Simulation summary

rhombohedral CrNb2AlC3 (R3m) by OFR2 → electronic density of states near the Fermi level (within about 0.2 eV) 0.426 states/eV per atom
trigonal ZnGeSe (P3m1) by r2SCAN+rVV10 → electronic density of states near the Fermi level (within about 0.2 eV) 0.301 states/eV per atom, Fermi velocity averaged over the Fermi surface 8.459 10⁵ m/s
orthorhombic MoIr2Co (Amm2) by PBEsol+SOC → electronic density of states near the Fermi level (within about 0.2 eV) 0.759 states/eV per atom, maximum site-projected spin moment 0.664 Bohr magnetons, largest orbital moment magnitude on any atom 0.030 Bohr magnetons
rhombohedral Zr4Ir2Co (R-3m), under an applied pressure of 16 GPa by r²SCAN → electronic density of states near the Fermi level (within about 0.2 eV) 0.525 states/eV per atom, spin polarisation in the vicinity of the Fermi level 27.05 %, maximum site-projected spin moment 1.420 Bohr magnetons
trigonal CdGeTe (P3m1) by r2SCAN+rVV10 → electronic density of states near the Fermi level (within about 0.2 eV) 0.352 states/eV per atom, Fermi velocity averaged over the Fermi surface 7.382 10⁵ m/s
cubic RhSn2 (Fm-3m) by r²SCAN → electronic density of states near the Fermi level (within about 0.2 eV) 0.365 states/eV per atom, Fermi velocity averaged over the Fermi surface 8.880 10⁵ m/s, ΔE (vs. Fddd phase) -101.3 meV/atom
monoclinic TaW3C2N2 (Cm), uniaxially strained by -1.6% along [001] by r²SCAN → electronic density of states near the Fermi level (within about 0.2 eV) 0.199 states/eV per atom, energy difference ΔE with respect to the unstrained lattice 5.638 meV/atom, axial stress under uniaxial loading (tensile positive) -10.88 GPa
L12 Fe3Ga (Pm-3m), spins parallel by LDA → electronic density of states near the Fermi level (within about 0.2 eV) 0.750 states/eV per atom, Fermi velocity averaged over the Fermi surface 2.621 10⁵ m/s, spin polarisation in the vicinity of the Fermi level 7.43 %, maximum site-projected spin moment 2.160 Bohr magnetons; vs measured: Fe3Ga (Fm-3m): ordered moment = 1.7 μB (for Fe)